First-principles data

formula & space group & system & functional & remark & result & experiment \\
\hline
LiCsS2 & Imm2 & - & GAM & doubtful & orientationally averaged effective hole mass (harmonic average) 1.407 m_e & - \\
Ti2Rh6B & Fm-3m & - & r2SCAN & - & density of states N(E) averaged over approximately E_F ± 0.2 eV 0.562 states/eV per atom & - \\
rock-salt magnesium monoxide & - & strained +3% in shear between [001] and [110] & LDA & without LO-TO splitting & highest optical phonon frequency at Γ 417 cm-1 & unstrained MgO (rocksalt, Fm-3m): highest zone-centre phonon = 396 cm⁻¹ (single crystal, 300 K, infrared spectroscopic ellipsometry) \\
W3MoC4 & Pmm2 & - & PET-OMat-S (machine-learned potential) & - & B_0 368 GPa & - \\
V2ZrScAs2 & I4mm & - & PBEsol & - & elastic stiffness c33 288.9 GPa; elastic stiffness c44 83.81 GPa; Poisson's ratio (Voigt–Reuss–Hill average) 0.266; longitudinal wave speed c_L in a polycrystal 6.309 km/s; polycrystalline transverse sound velocity 3.565 km/s; Θ_D (elastic) 467.5 K & - \\
Co4Ca2B4ON & Cmmm & - & r2SCAN & without LO-TO splitting & highest optical phonon frequency at Γ 1157 cm-1 & - \\
tetragonal tungstia & P4/ncc & -1% biaxial strain parallel to (001) & HISS & - & mean atomic volume 13.3 A^3/atom & unstrained WO3 (P4/ncc): volume = 13.74 Å³/atom (diffraction) \\
InTi5 & P-62m & +0.5% biaxial strain parallel to (0001) & HSE06 & - & mean atomic volume 17.8 A^3/atom & - \\
rock-salt BaO & Fm-3m & +1% biaxial strain in the (001) plane & PBEsol & - & E(ε) − E(0) 1.754 meV per atom; average in-plane normal stress (+ tensile, − compressive) 1.421 GPa & - \\
Al4AsO3 & I4/mmm & - & SevenNet-0 (machine-learned potential) & - & mean atomic volume 12.8 A^3/atom & - \\
MgCdSi2P4 & I-4 & +1.2% biaxial strain in the (001) plane & HLE17 & - & calculated band gap E_g 2.32 eV & - \\
InSn & C2/m & - & PBEsol & - & density of states N(E) averaged over approximately E_F ± 0.2 eV 0.474 states/eV per atom; Fermi velocity averaged over the Fermi surface 13.10 10⁵ m/s & - \\